DFT (r2SCAN) run on CuPt-type Ga₂AsSb, Si_{As} center, 1 out of 7 finished: lattice constant a = 4.153 Å, lattice constant c = 20.59 Å, mean distance from the doped site to its 4 nearest neighbours = 2.421 Å, change in volume per atom = -0.611 %
DFT (PBEsol) run on NaCuSe [P4/nmm] finished: lattice constant a = 4.027 Å, lattice constant c = 6.807 Å [experiment: a = 4.1, c = 6.82 Å (diffraction)]
DFT (PBE) run on K₄Li₂AsP [Amm2], with -3% equibiaxial strain parallel to (001) in the ordered crystal's frame finished: lattice constant a = 5.759 Å, lattice constant b = 9.727 Å, lattice constant c = 8.213 Å
DFT (PBEsol) run on Ga2Al4As2PSb3 [Pm] finished: lattice constant a = 7.180 Å, lattice constant b = 4.152 Å, lattice constant c = 10.18 Å
DFT (PBEsol) run on ZnGeN₂ (zinc germanium nitride) [P2₁/c] finished: lattice constant a = 5.482 Å, lattice constant b = 6.382 Å, lattice constant c = 5.485 Å, density = 5.747 g/cm³, mean distance to the nearest neighbour = 1.898 Å, β of the conventional cell = 91.07 °
DFT (PBE) run on Ti [Cmcm] finished: lattice constant a = 2.933 Å, lattice constant b = 5.081 Å, lattice constant c = 4.642 Å, density = 4.596 g/cm³, mean distance to the nearest neighbour = 2.873 Å, mean distance from Ti to its 12 nearest neighbours = 2.903 Å [experiment: Ti (α, hexagonal, P63/mmc): density 4.5 g/cm³]
DFT (PBEsol) run on Hg5SSe2Te2 [R3m] finished: lattice constant a = 4.406 Å, lattice constant c = 54.06 Å, density = 7.938 g/cm³, mean distance to the nearest neighbour = 2.667 Å, shortest distance between two atoms = 2.552 Å
r2SCAN+D3(BJ) run on HfZrSe₃Te [Pm] finished: lattice constant a = 6.403 Å, lattice constant b = 3.821 Å, lattice constant c = 6.608 Å
DFT (PBEsol) run on 1T-palladium ditelluride, Mo_{Pd} center, 16.7% Mo-doped, under -1% (0001) epitaxial strain finished: lattice constant a = 3.999 Å, lattice constant c = 5.282 Å, mean distance from the doped site to its 6 nearest neighbours = 2.718 Å, change in volume per atom = 2.852 %
DFT (PBE) run on CdZn₃Se₄ [Cm] finished: lattice constant a = 7.143 Å, lattice constant b = 4.128 Å, lattice constant c = 13.62 Å, density = 5.166 g/cm³, mean distance to the nearest neighbour = 2.505 Å, mean distance from Cd to its 4 nearest neighbours = 2.635 Å
DFT (PBEsol) run on zirconium carbosulfide MAX phase, Cl_{S} center, doped with 12.5% chlorine finished: lattice constant a = 3.388 Å, lattice constant c = 12.14 Å, mean distance from the doped site to its 6 nearest neighbours = 2.713 Å, change in volume per atom = 0.313 %
DFT (PBE) run on NbAsP [C2/m], W_{Nb} center, doped with 16.7% tungsten finished: lattice constant a = 9.101 Å, lattice constant b = 3.335 Å, lattice constant c = 7.693 Å, mean distance from the doped site to its 9 nearest neighbours = 2.652 Å, change in volume per atom = -1.079 %
DFT (PBE) run on TaNbCo6 [P4/mmm] finished: lattice constant a = 3.631 Å, lattice constant c = 7.262 Å
DFT (PBEsol) run on perovskite rubidium manganese fluoride [Pm3̄m] finished: lattice constant a = 4.224 Å [experiment: a = 4.24 Å]
DFT (PBE) run on Na₂CoSnO₄ [C2/m] finished: lattice constant a = 10.99 Å, lattice constant b = 3.146 Å, lattice constant c = 5.541 Å
DFT (r2SCAN) run on MgZnSe₂ [P3m1], In_{Zn} center, 1 out of 9 finished: lattice constant a = 4.146 Å, lattice constant c = 6.743 Å, mean distance from the doped site to its 4 nearest neighbours = 2.752 Å, change in volume per atom = 2.355 %